DFT results

PBE+D2 gives NiCoFe in P3m1, No. 156 a net magnetization of 1.6 μB/atom. In experiments on Fe0.333Co0.333Ni0.333 (alloy, Fm-3m), the saturation moment per atom is 1.702 μB (5 K, SQUID magnetometry). HSE06 hybrid DFT predicts that Fe2BiTiO6 in R3, No. 146 has a net magnetization of 0.1 μB/atom. DFT (PBE) predicts that MnFeGe2 in P21 (+1.6% uniaxial strain along [100]) has a net magnetization of 0.8 μB/atom. PBE+U predicts that bismuth ferrite in P4mm, No. 99 (ε_biax = +1.6% in the (001) plane) has a net magnetization of 0.0 μB/atom. Measurements on BiFeO3 (perovskite) find a saturation moment per atom of 0.01 μB (in a saturating field, 5 K, weak ferromagnetism of canted antiferromagnet, epitaxial film, SQUID magnetometry). r2SCAN meta-GGA gives Co8NbAl2Ti in P3m1, No. 156 (remark: doubtful) a net magnetization of 0.9 μB/atom. revPBE predicts that PdPtFe2 in Pmmm, No. 47 (in the unit cell of Fe2PtNi) has a net magnetization of 1.5 μB/atom. DFT (PBEsol) gives Hf2TiWO8 in Pmmm (+2.4% uniaxial strain along [100]) (remark: doubtful) a net magnetization of 0.1 μB/atom. DFT-LDA gives alpha-nickel(II) sulfide (in the unit cell of NiAs) a net magnetization of 0.0 μB/atom. DFT-LDA gives GaOsBa2O6 in Fm-3m, No. 225 (remark: not the ground state) a net magnetization of 0.3 μB/atom. DFT (PBE) predicts that Zn17Gd2 in R-3m, No. 166 has a net magnetization of 0.7 μB/atom. r2SCAN meta-GGA gives NiNaCs2F6 in Fm-3m, No. 225 a net magnetization of 0.1 μB/atom. r2SCAN meta-GGA predicts that HfFe2SrO6 in R32, No. 155 (in the unit cell of SrAl2HfO6) has a net magnetization of 0.8 μB/atom. r2SCAN meta-GGA gives GaMn6O8 in R-3m, No. 166 a net magnetization of 1.7 μB/atom. vdW-DF-cx gives VPtSe4 in C2/m (+2.4% biaxial strain in the (100) plane) a net magnetization of 0.2 μB/atom. DFT (PBEsol) predicts that V3ZrO8 in P-4m2, No. 115 has a net magnetization of 0.2 μB/atom. DFT (PBE) predicts that iron palladium in Pm-3m, No. 221 (remark: not the ground state) has a net magnetization of 1.7 μB/atom. As measured, Fe0.5Pd0.5 (alloy, Fm-3m) has a saturation moment per atom of 1.604 μB. DFT (PBE) predicts that an atomically thin sheet of copper(II) chloride (+1% in-plane biaxial strain) (remark: doubtful) has a net magnetization of 0.3 μB/atom. DFT-LDA predicts that Ni9Pt2Fe in P4/mmm, No. 123 has a net magnetization of 0.7 μB/atom. r2SCAN meta-GGA gives SbVO3F in P21/c, No. 14 a net magnetization of 0.2 μB/atom. DFT (PBE) predicts that FeCu5Se6 in P3m1, No. 156 (ε_biax = +3% in the (0001) plane) has a net magnetization of 0.2 μB/atom. PBE+U gives Sr2MnAlF9 in P21 a net magnetization of 0.4 μB/atom. MS2 predicts that an atomically thin sheet of BiCoSbTe4 has a net magnetization of 0.1 μB/atom. DFT (PBE) predicts that Sc3Mn2Pd4Pb6 in Immm has a net magnetization of 0.6 μB/atom. DFT (PBE) predicts that ZnMnOTe in P3m1, No. 156 (ε_biax = +2% in the (0001) plane) has a net magnetization of 1.3 μB/atom.